{"compound": "Cd5HgTe6", "space_group": "P3m1", "method": "PBEsol", "volume [Å³ per atom]": 34}
{"compound": "BiNaSSe", "space_group": "R3m", "method": "PBEsol", "volume [Å³ per atom]": 25}
{"compound": "ordered Mg0.5Hg0.5Se0.75Te0.25", "space_group": "P3m1", "system": "-1% biaxial strain in the (0001) plane", "method": "r2SCAN", "volume [Å³ per atom]": 29}
{"compound": "NaScCdF6", "space_group": "P3", "method": "BLYP", "volume [Å³ per atom]": 12}
{"compound": "CuLaO2", "space_group": "P6_3/mmc", "method": "OFR2", "volume [Å³ per atom]": 18, "experimental value": "CuLaO2 (R-3m): volume = 18.10 Å³/atom (diffraction)"}
{"compound": "Mg5O6Zn", "space_group": "R32", "system": "-1% biaxial strain in the (0001) plane", "method": "PBEsol", "volume [Å³ per atom]": 11}
{"compound": "ordered WS0.5Se1.5", "space_group": "P-3m1", "method": "r2SCAN+rVV10", "volume [Å³ per atom]": 20}
{"compound": "AgAl3PtRu", "space_group": "Amm2", "method": "HSE06", "volume [Å³ per atom]": 15}
{"compound": "CuAgGa2Br8", "space_group": "C2", "system": "at 4.5 GPa", "method": "PET-OMAD-S (machine-learned potential)", "volume [Å³ per atom]": 24}
{"compound": "CuGaHg2Te4", "space_group": "I-4", "method": "r2SCAN+D3(BJ)-ATM", "volume [Å³ per atom]": 31}
{"compound": "C4Ta3W", "space_group": "Amm2", "method": "PET-OMAD-S (machine-learned potential)", "volume [Å³ per atom]": 13}
{"compound": "ordered In0.25Al0.75N", "space_group": "R3m", "system": "+3.6% biaxial strain in the (0001) plane", "method": "PBEsol", "volume [Å³ per atom]": 12}
{"compound": "SrCdO2", "space_group": "P3121", "method": "SCAN+rVV10", "volume [Å³ per atom]": 18}
{"compound": "MgPd2Sb", "space_group": "Immm", "method": "BLYP", "volume [Å³ per atom]": 19}
{"compound": "CuIn3Rh2", "space_group": "Cmmm", "method": "r2SCAN-L", "volume [Å³ per atom]": 17}
{"compound": "GeSi5N8", "space_group": "F-43m", "system": "-0.8% uniaxial strain along [111]", "method": "HSE06", "volume [Å³ per atom]": 8}
{"compound": "galena (PbS)", "space_group": "Fm-3m", "method": "PBEsol", "volume [Å³ per atom]": 26, "experimental value": "volume = 26.15 Å³/atom (diffraction)"}
{"compound": "ordered MgSn0.5Ge0.5P2", "space_group": "I-4", "method": "PBEsol", "volume [Å³ per atom]": 23}
{"compound": "AgCuPtZn", "space_group": "P4mm", "method": "HSE06", "volume [Å³ per atom]": 15}
{"compound": "LaInGe2", "space_group": "P-3m1", "method": "PBEsol", "volume [Å³ per atom]": 24}
{"compound": "Cu3NbSe3Te", "space_group": "R3m", "method": "PET-OMAD-S (machine-learned potential)", "volume [Å³ per atom]": 23}
{"compound": "Cu4Ni", "space_group": "C2/m", "method": "PBEsol", "volume [Å³ per atom]": 11}
{"compound": "FeB-type MnB", "space_group": "Pnma", "system": "-2% biaxial strain in the (100) plane", "method": "PET-OMat-S (machine-learned potential)", "volume [Å³ per atom]": 8, "experimental value": "unstrained MnB (Pnma): volume = 8.59 Å³/atom (300 K, diffraction)"}
{"compound": "Pt4CuAl3", "space_group": "P4/mmm", "method": "r2SCAN", "volume [Å³ per atom]": 14}